First-principles data

We ran r²SCAN+rVV10 on L10 PtZn (102) and found that its work function is 4.75 eV.

We ran r²SCAN+rVV10 on Zn5Te4Se in P3m1 and found that its volume is 27.0 Å³ per atom.

When the strontium lead sulfide SrPbS2 in R-3m is calculated with HSE, the calculated least direct gap is 2.46 eV and the calculated band gap with spin-orbit coupling is 2.05 eV.

In the lab, GeP (C2/m) shows a volume of 20.75 Å³/atom (90 K, diffraction). We ran r²SCAN+rVV10 on monoclinic germanium phosphide in C2/m and found that its volume is 21.4 Å³ per atom.